First-principles data

At the PBE level, BTaO4 (I41/amd) shows a volume of 9.1 A^3/atom. When it is measured, the volume is 8.82 Å³/atom (diffraction).
At the GFN1-xTB (tight binding) level, HfTi3Se8 (P-43m) shows a volume of 20.4 A^3/atom.